DFT results

LDA+U run on V2TiSrO8 (space group P-3m1, #164), started as P-3m1 finished: theoretical smallest direct gap = 2.595 eV
r2SCAN meta-GGA run on SnCr4S8 (space group F-43m, #216), spins up-up-down-down finished: theoretical smallest direct gap = 0.617 eV
evGW@r2SCAN run on Sn3TiS7Se (space group R3m, #160), +2% uniaxial strain along [0001] finished: theoretical smallest direct gap = 1.770 eV
HSE06+D3 run on β-GaSe (space group P63/mmc), -2% uniaxial strain along [11-20] finished: theoretical smallest direct gap = 2.141 eV, energy relative to the unstrained cell = 3.201 meV/atom, uniaxial stress, positive in tension = -1.958 GPa; vs lab value: unstrained GaSe (P63/mmc): smallest direct gap 1.97 eV (powder, diffuse reflectance)
PBEsol0 run on C8H10N14O4 (space group P-1), +2% biaxial strain in the (001) plane, other dimensions held finished: theoretical smallest direct gap = 4.178 eV
r2SCAN meta-GGA run on 3R-CuYO2 finished: theoretical smallest direct gap = 2.992 eV
HSE06 hybrid DFT run on Pb4GeS2Se3 (space group R-3m, #166), on the lattice of Pb4SnS2Se3 finished: theoretical smallest direct gap = 0.827 eV
DD-r2SCANH run on C14H4S12 (space group P-1, #2), -3% biaxial strain in the (001) plane, other dimensions held finished: theoretical smallest direct gap = 2.483 eV